## AgZn2InSe4 (I-42m, #121)
GGA-PBEsol results
wavenumber of the lowest-lying optical phonon at the Brillouin zone centre (negative if imaginary): 44.55 cm⁻¹

## 2H-SiC, +3.6% [11-20]/[1-100] shear strain
HSE results
calculated band gap E_g: 3.1 eV
measured: unstrained SiC (2H, P63mc): band gap = 3.3 eV (298 K, indirect, approximate)

## Sc2S3 (C2/m, #12)
HSE results
calculated band gap E_g: 2.0 eV
measured: Sc2S3 (Fddd): band gap = 2.53 eV (powder, diffuse reflection spectroscopy)

## SrB2HfO6 (R-3c, #167), at the lattice parameters of BaB2HfO6
HSE results
calculated band gap E_g: 6.7 eV

## Sb2O5 (Fdd2), +2% biaxial strain in the (001) plane, other dimensions held
HSE results
calculated band gap E_g: 2.4 eV
measured: Sb2O5 (phase not stated): band gap = 3.0 eV (anodic passive film on the metal)

## Rb3KI4 (Cmmm, #65), (001)-plane biaxial strain: -2%
SCAN+rVV10 results
atomic volume: 46 Å³/atom

## BaZn2BiP (F222)
HSEsol results
atomic volume: 24 Å³/atom

## CaHfCu2 (P4/mmm, #123)
WC results
atomic volume: 19 Å³/atom

## BaSr3Ca2S6 (Cm, #8)
GGA-PBEsol results
B_0: 54 GPa

## GaB2P3 (P3m1, #156), at 16 GPa
r²SCAN results
unit-cell edge length a: 3.283 Å
unit cell dimension c: 8.293 Å
density: 3.953 g/cm^3
average nearest-neighbor distance: 1.965 Å
distance from phosphorus to the closest atom in its first coordination shell: 1.905 Å
maximum first-shell P–neighbour separation r_max: 1.986 Å

## Au3GeS4 (I-42m, #121)
r²SCAN+SOC results
density of electronic states g(E) within roughly 0.2 eV on either side of the Fermi level: 0.550 states/eV per atom

## Ge3SeTe2 (P3m1, #156)
DFT-LDA results
atomic volume: 24 Å³/atom